Simulation summary

chromium thiobromide [Pmmn] by LDA+U -> total magnetic moment per atom 1.00 μB/atom [measured: saturation moment per atom = 0.9167 μB (orthorhombic layered van der Waals, single crystal, in a saturating field, magnetization)]
NiCoFe2 [P4/mmm], on the lattice of Fe2CoPd by PBEsol -> total magnetic moment per atom 1.90 μB/atom
Co5Cu3 [P-6m2], +1.2% biaxial strain in the (0001) plane by PBE -> total magnetic moment per atom 1.04 μB/atom
InAgPdFe [F-43m], at 4 GPa by SCAN -> total magnetic moment per atom 0.81 μB/atom
NiAgNaO2 [Cmc21] by PBE+U -> total magnetic moment per atom 0.00 μB/atom
nickel hexathiohypodiphosphate [C2/m], -0.5% uniaxial strain along [100] by PBE+D3(BJ) -> total magnetic moment per atom 0.00 μB/atom
Rb2KFeF6 [Fm-3m], on the lattice of Rb2KScF6 by PBEsol -> total magnetic moment per atom 0.50 μB/atom
CrTi2HfN4 [Pmmm], +2% biaxial strain in the (001) plane, other dimensions held by PBEsol -> total magnetic moment per atom 0.23 μB/atom
TlV3O2F6 [P21/c] by PBE+U -> total magnetic moment per atom 0.50 μB/atom
VReS2Te2 [P-6m2], on the lattice of MoReS2Te2 by r²SCAN+D3(BJ) -> total magnetic moment per atom 0.19 μB/atom
LaSb2FeO6 [R3], at 5 GPa by PBE -> total magnetic moment per atom 0.50 μB/atom
NiPtFeMn [Cmmm], at 3 GPa by LDA (remark: doubtful) -> total magnetic moment per atom 0.79 μB/atom